Compound & Symmetry & Case & Theory & Result & lab value \\
\hline
hexagonal ordered Ta0.5Nb0.5N & No. 187 & - & r²SCAN & E_f -1.3 eV atom⁻¹ & - \\
hcp Y & P63/mmc & - & GGA-PBEsol & phonon contribution to the basal-plane electrical resistivity at 300 K 70.56 μΩ·cm; e-ph resistivity at 300 K (I ∥ c) 32.64 μΩ·cm; electron-phonon mass enhancement parameter λ 0.665; average distance an electron travels between collisions at 300 K 2.175 nm & resistivity = 72 μΩ cm (hexagonal, in the basal plane), resistivity = 35.5 μΩ cm (along c, 295 K, handbook value), electron–phonon coupling constant = 0.3 (α) \\
defect chalcopyrite ZnGa2S4 & I-4 & - & LDA & cell volume per atom 20 A^3/atom & - \\
HgF2 & Fm-3m & at 3 GPa & r²SCAN & cell length a 5.514 Å; theoretical density 9.454 g/cm3; average nearest-neighbor distance ⟨d_NN⟩ 2.387 Å; shortest Hg–neighbor distance in the first coordination shell 2.387 Å; maximum first-shell bond length around mercury 2.387 Å; (V − V_0)/V_0 -2.627 % & HgF2 (fluorite type, Fm-3m) at ambient pressure: a = 5.54 Å \\